DFT results

## Fe3C-type Pd3Si
HSEsol results
formation energy per atom: -0.77 eV per atom
measured: formation enthalpy = -253 kJ/mol, or -0.655 eV/atom (298 K)

## calcium magnesium disilicate diopside
BEEF-vdW results
formation energy per atom: -2.96 eV per atom
measured: formation enthalpy = -3201.5 kJ/mol (diopside, 298 K)

## Hg2Pt (P4/mmm)
HSE06, corrected for spin-orbit coupling results
formation energy per atom: -0.22 eV per atom
measured: formation enthalpy = -44.4 kJ/mol (quoted)

## Bi2SrO6 (P-31m)
r2SCAN results
formation energy per atom: -1.48 eV per atom

## rock-salt PbSe (Fm-3m)
r2SCAN results
formation energy per atom: -0.68 eV per atom
measured: formation enthalpy = -24.6 kcal/mol, or -0.533 eV/atom (298 K)

## lanthanum oxysulphate (C2/c)
BLYP results
formation energy per atom: -2.73 eV per atom

## BaTiSi3O9 (P-6c2)
revTPSS results
formation energy per atom: -2.99 eV per atom

## lithium fluoride
vdW-DF-cx results
formation energy per atom: -3.01 eV per atom
measured: formation enthalpy = -616 kJ/mol (298 K)